Simulation summary

- B20 PtAl (space group P213): PW91 (remark: doubtful: it includes the strain energy of another functional's geometry) formation energy per atom -1.04 eV/atom [lab value: formation enthalpy -1.036 eV/atom (quoted from the de Boer and Pretorius compilations)]
- HfNb$_2$Zn$_6$Zr$_3$ (space group Cmm2, orthorhombic): PBE formation energy per atom -0.09 eV/atom
- Cd$_5$MgO$_6$ (space group C2, monoclinic): revPBE+D3(BJ) (remark: doubtful: it includes the strain energy of another functional's geometry) formation energy per atom -1.20 eV/atom
- Ge$_5$SiSn$_2$ (space group Pm, monoclinic): PET-OMAD-S (machine-learned potential) formation energy per atom 0.06 eV/atom
- Na4IrO4 (space group I4/m): PBEsol formation energy per atom -1.23 eV/atom
- MoW (space group Cmme, orthorhombic): PET-OMat-S (machine-learned potential) formation energy per atom 0.00 eV/atom
- Co$_2$Fe$_2$NiPt (space group P4/mmm, tetragonal): PBEsol (remark: doubtful: it includes the strain energy of another functional's geometry) formation energy per atom 0.02 eV/atom
- S$_2$Se$_2$SnZr (space group Cm, monoclinic), free-standing 2D crystal, 1 layer: PET-MAD-S 1.6 (machine-learned potential) (remark: doubtful: it includes the strain energy of another functional's geometry) formation energy per atom -1.02 eV/atom
- Al$_5$Au$_2$Cu$_3$ (space group C2/m, monoclinic): SevenNet-0 (machine-learned potential) formation energy per atom -0.28 eV/atom
- 3R-MoSSe (space group R3m): r2SCAN (remark: doubtful: it includes the strain energy of another functional's geometry) formation energy per atom -0.84 eV/atom
- GaN$_3$Y$_2$ (space group R3, rhombohedral): PET-OMat-S+D3(BJ) (machine-learned potential) formation energy per atom -1.23 eV/atom
- GaAlAsSb (space group R3m): LDA formation energy per atom -0.24 eV/atom